LDA gives silver chromium disulfide (AgCrS2) (space group No. 160) a largest on-site spin moment of 2.935 μB. Experiment gives it an ordered moment of 2.66 μB (for Cr, at 1.5 K, by neutron diffraction, on a powder). PET-OMat-S (machine-learned potential) predicts that the neutral vacancy (VGe) in germanium-IV (supercell size: 32 atoms, reference: pure elements) has a ΔEf of 1.32 eV. Experiment gives Ge (Fd-3m) a vacancy formation energy of 2 eV (quenching).